ZrTe [P-6m2]
functional: DFT (r2SCAN)
atomic volume: 24.3 Å³ per atom
measured: volume 23.68 Å³/atom (diffraction)

TiNbO4 [Cmmm, orthorhombic]
functional: DFT (LDA)
atomic volume: 10.7 Å³ per atom

PdIn [Pm-3m]
functional: SevenNet-l3i5 (machine-learned potential)
atomic volume: 18.1 Å³ per atom

Bi4Sb4Se6TeS5 [Pm]
functional: PET-MAD-S 1.6+D3(BJ) (machine-learned potential)
atomic volume: 27.3 Å³ per atom